- Ti2VCN2 (space group I4mm): DFT (PBEsol) (remark: without LO-TO splitting) highest optical phonon frequency at Γ 668 cm-1
- VMoC (space group R3m): DFT (PBEsol) (remark: without LO-TO splitting) highest optical phonon frequency at Γ 697 cm-1
- SrPd2P2 (space group I4/mmm): PET-OMAD-S (machine-learned potential) (remark: without LO-TO splitting) highest optical phonon frequency at Γ 378 cm-1
- zinc selenide (ZnSe): DFT (PBEsol) (remark: without LO-TO splitting) highest optical phonon frequency at Γ 211 cm-1; vs experimental value: highest zone-centre phonon = 205 cm⁻¹ (zinc blende, powder, 300 K, Raman scattering)